At the DFT (r2SCAN) level, BaCo4P8Sr [P4/mmm] shows a volume of 17 Å³/atom. At the SevenNet-l3i5 (machine-learned potential) level, Pb6S5Se [C2/m] (uniaxial strain ε = +0.8% along [100]) shows an energy relative to the unstrained cell of 0.276 meV/atom and a uniaxial stress, positive in tension of 0.398 GPa. At the r2SCAN+rVV10 level, Br2PdS6 [P-1] (uniaxial strain ε = -1% along [001]) (remark: doubtful) shows a hole mass (harmonic mean over directions) of 1.272 m_e. According to GAM, Ga2AlB2P5 [R3m] (R3m order with 29% unlike pairs) (remark: doubtful: it includes the strain energy of another functional's geometry) has an energy relative to the R3m order with 14% unlike pairs of 7.630 meV/atom. According to PET-MAD-S 1.6 (machine-learned potential), Hg2SbZr [I-4m2] has a volume of 22 Å³/atom. According to hybrid DFT (HSE06), Cd4PbTe5 [Imm2] has a calculated smallest direct gap of 2.053 eV. According to rev-vdW-DF2, Hf2S4SnTe2 [P3m1] has a density of states within about 0.2 eV of the Fermi level of 0.319 states/eV per atom. According to PET-MAD-S 1.6 (machine-learned potential), AgAuCs2Se2 [P-6m2] has a volume of 32 Å³/atom. At the GW (G0W0@r2SCAN) level, O4TiZr [I-4m2] shows a calculated smallest direct gap of 4.215 eV. As measured, O4TiZr (alloy, Pbcn) has a band gap of 3.65 eV (diffuse reflectance at room temperature). According to DFT-PBEsol, F6KRe [Fm-3m] has a lattice constant a of 9.016 Å, a density of 3.075 g/cm³, a mean distance to the nearest neighbour of 1.981 Å, a shortest distance from F to its first shell of neighbours of 1.890 Å and a longest distance from F to its first shell of neighbours of 1.890 Å. At the WC level, F6GaKNi [P312] (parallel spin alignment) shows a largest spin moment on one atom of 1.634 μB. According to hybrid DFT (HSE06), Ni2PtAl3 [P3m1] (-1% biaxial strain in the (10-10) plane) has a volume of 13 Å³/atom.